SevenNet-0+D3(BJ) (machine-learned potential) run on Lu2 O3 (space group Pnma, No. 62) finished: cell volume per atom = 11.6 Å3/atom; vs experiment: Lu2 O3 (I213): volume 14.02 Å³/atom (diffraction)